DFT results

When unstrained Co3N (hexagonal close-packed) is measured, the density is 7.92 g/cm³. hexagonal tricobalt nitride (uniaxial [0001] strain of +0.75%) was studied in DFT (r2SCAN), where its lattice parameter a equals 4.522 Å, its c-axis length equals 4.308 Å, its density equals 8.306 g cm⁻³, its average nearest-neighbor distance ⟨d_NN⟩ equals 1.869 Å, its minimum first-shell distance around Co equals 1.869 Å and its first-shell Co bond distance (max.) equals 1.869 Å.
ZrTi5N6 (space group P-3m1) was studied in DFT (r2SCAN), where its lattice parameter a equals 3.036 Å, its c-axis length equals 14.88 Å, its density equals 5.793 g cm⁻³ and its average nearest-neighbor distance ⟨d_NN⟩ equals 2.135 Å.
As measured, SiO2 (phase not stated) has a density of 2.65 g/cm³ (crystalline). Within DFT (r2SCAN), silica (space group Pna21) is found to have a lattice parameter a of 5.057 Å, a c-axis length of 5.024 Å, a density of 2.247 g cm⁻³ and an average nearest-neighbor distance ⟨d_NN⟩ of 1.612 Å.
When unstrained AgGaS2 (I-42d) is measured, a = 5.74, c = 10.27 Å (experiment) and the density is 4.58 g/cm³. chalcopyrite AgGaS2 (space group I-42d) (-1.5% uniaxial strain along [001]) was studied in DFT (r2SCAN), where its lattice parameter a equals 5.790 Å, its c-axis length equals 10.24 Å, its density equals 4.679 g cm⁻³, its average nearest-neighbor distance ⟨d_NN⟩ equals 2.353 Å, its minimum first-shell distance around Ag equals 2.558 Å and its first-shell Ag bond distance (max.) equals 2.558 Å.
ordered Mg0.2Cd0.8Se0.4Te0.6 (space group R3m) was studied in hybrid DFT (HSE06), where its lattice parameter a equals 4.508 Å, its c-axis length equals 55.22 Å, its density equals 5.202 g cm⁻³, its average nearest-neighbor distance ⟨d_NN⟩ equals 2.732 Å, its minimum first-shell distance around Se equals 2.659 Å and its first-shell Se bond distance (max.) equals 2.719 Å.
InGa2P3 (space group I-4m2) was studied in DFT (r2SCAN), where its lattice parameter a equals 3.951 Å, its c-axis length equals 16.89 Å, its density equals 4.373 g cm⁻³, its average nearest-neighbor distance ⟨d_NN⟩ equals 2.401 Å, its minimum first-shell distance around Ga equals 2.376 Å and its first-shell Ga bond distance (max.) equals 2.384 Å.
Within DFT (r2SCAN), SrHN (space group I4mm) is found to have a lattice parameter a of 3.785 Å, a c-axis length of 5.994 Å, a density of 3.969 g cm⁻³ and an average nearest-neighbor distance ⟨d_NN⟩ of 1.500 Å.
Within DFT (r2SCAN), antiperovskite Ni3InC is found to have a lattice parameter a of 3.837 Å, a density of 8.902 g cm⁻³ and an average nearest-neighbor distance ⟨d_NN⟩ of 2.078 Å.
Within DFT (r2SCAN), B4N2AsP (space group Pm) (at 1.5 GPa) is found to have a lattice parameter a of 4.806 Å, a b-axis lattice constant of 2.924 Å, a c-axis length of 5.137 Å, a density of 4.075 g cm⁻³, an average nearest-neighbor distance ⟨d_NN⟩ of 1.690 Å and a minimum first-shell distance around As of 1.941 Å.
In the lab, NbN (P-6m2) shows a = 2.94, c = 2.79 Å (diffraction). In the lab, NbN (hexagonal) shows a density of 8.43 g/cm³. Within DFT (r2SCAN), WC-type NbN (space group P-6m2) is found to have a lattice parameter a of 2.953 Å, a c-axis length of 2.876 Å, a density of 8.174 g cm⁻³, an average nearest-neighbor distance ⟨d_NN⟩ of 2.230 Å, a minimum first-shell distance around Nb of 2.230 Å and a first-shell Nb bond distance (max.) of 2.230 Å.
Within DFT (r2SCAN), Zr4RuCu (space group Cmmm) is found to have a lattice parameter a of 4.627 Å, a b-axis lattice constant of 10.76 Å, a c-axis length of 4.622 Å, a density of 7.640 g cm⁻³, an average nearest-neighbor distance ⟨d_NN⟩ of 2.832 Å and a minimum first-shell distance around Zr of 2.829 Å.
Al4AsSb3 (space group P-4m2) was studied in DFT (r2SCAN), where its lattice parameter a equals 4.287 Å, its c-axis length equals 12.10 Å, its density equals 4.096 g cm⁻³ and its average nearest-neighbor distance ⟨d_NN⟩ equals 2.608 Å.
Within DFT (r2SCAN), Mg6IrRh2Cu3 (space group C2/m) (at 3 GPa) is found to have a lattice parameter a of 8.678 Å, a b-axis lattice constant of 6.139 Å, a c-axis length of 6.782 Å, a density of 7.036 g cm⁻³, an average nearest-neighbor distance ⟨d_NN⟩ of 2.650 Å and a minimum first-shell distance around Mg of 2.647 Å.
When Na2Se (Fm-3m) is measured, a = 6.81 Å (fluorite, X-ray diffraction) and the density is 2.5 g/cm³. antifluorite sodium selenide (space group Fm-3m) was studied in DFT-PBEsol, where its lattice parameter a equals 6.778 Å, its density equals 2.665 g cm⁻³, its average nearest-neighbor distance ⟨d_NN⟩ equals 2.935 Å and its mean Se–neighbor distance (8 nearest neighbors) equals 2.935 Å.
Ba3As2P4N8O6 (space group P-1) (uniaxial [001] strain of +1.2%) was studied in DFT (r2SCAN), where its lattice parameter a equals 6.384 Å, its b-axis lattice constant equals 7.494 Å, its c-axis length equals 7.618 Å, its density equals 4.674 g cm⁻³, its average nearest-neighbor distance ⟨d_NN⟩ equals 1.755 Å and its minimum first-shell distance around Ba equals 2.750 Å.
When PdSe2 (distorted pyrite-type orthorhombic, Pbca) at ambient pressure is measured, the density is 6.77 g/cm³. PdSe2 (space group Pa-3) (at 4 GPa) was studied in DFT-PBEsol, where its lattice parameter a equals 6.072 Å, its density equals 7.843 g cm⁻³, its average nearest-neighbor distance ⟨d_NN⟩ equals 2.500 Å, its minimum first-shell distance around Pd equals 2.531 Å, its first-shell Pd bond distance (max.) equals 2.531 Å and its volumetric strain equals -3.933 %.
Within DFT (r2SCAN), NiAu4Ag (space group P4/mmm) is found to have a lattice parameter a of 2.904 Å, a c-axis length of 11.58 Å, a density of 16.23 g cm⁻³ and an average nearest-neighbor distance ⟨d_NN⟩ of 2.768 Å.
Within rVV10, SrTl2O2 (space group R-3m) is found to have a lattice parameter a of 3.667 Å, a c-axis length of 27.51 Å, a density of 8.218 g cm⁻³, an average nearest-neighbor distance ⟨d_NN⟩ of 2.579 Å and a mean Tl–neighbor distance (3 nearest neighbors) of 2.626 Å.
Within DFT (r2SCAN), Rb2SnCd2Te4 (space group C2/m) is found to have a lattice parameter a of 17.25 Å, a b-axis lattice constant of 4.661 Å, a c-axis length of 8.754 Å, a density of 5.125 g cm⁻³, an average nearest-neighbor distance ⟨d_NN⟩ of 3.067 Å and a β (conventional cell) of 109.3 degrees.
VRhSb (space group F-43m) (at 2.5 GPa) was studied in DFT (r2SCAN), where its lattice parameter a equals 6.014 Å, its density equals 8.415 g cm⁻³, its average nearest-neighbor distance ⟨d_NN⟩ equals 2.604 Å, its minimum first-shell distance around V equals 2.604 Å, its first-shell V bond distance (max.) equals 2.604 Å and its volumetric strain equals -1.550 %.
Measurements on unstrained ZrGeO4 (scheelite, I41/a) find a = 4.871, c = 10.57 Å. Within hybrid DFT (HSE06), zirconium germanate (space group I41/a) (-1.5% isotropic strain within the (001) plane) is found to have a lattice parameter a of 4.789 Å, a c-axis length of 10.70 Å, a density of 6.169 g cm⁻³, an average nearest-neighbor distance ⟨d_NN⟩ of 1.816 Å, a minimum first-shell distance around O of 1.757 Å and a first-shell O bond distance (max.) of 1.757 Å.
Within DFT (r2SCAN), ordered In0.5Ga0.5N (space group R3m) is found to have a lattice parameter a of 3.360 Å, a c-axis length of 16.59 Å, a density of 6.531 g cm⁻³, an average nearest-neighbor distance ⟨d_NN⟩ of 1.997 Å, a minimum first-shell distance around Ga of 1.923 Å and a first-shell Ga bond distance (max.) of 2.030 Å.
Within DFT (r2SCAN), Sc2InN (space group R-3m) is found to have a lattice parameter a of 3.268 Å, a c-axis length of 22.21 Å, a density of 5.305 g cm⁻³ and an average nearest-neighbor distance ⟨d_NN⟩ of 2.461 Å.
Within DFT (r2SCAN), Ca2Sn3O8 (space group C2/m) (uniaxial [010] strain of -1%) is found to have a lattice parameter a of 11.38 Å, a b-axis lattice constant of 6.286 Å, a c-axis length of 5.356 Å, a density of 5.222 g cm⁻³, an average nearest-neighbor distance ⟨d_NN⟩ of 2.098 Å and a minimum first-shell distance around Sn of 2.035 Å.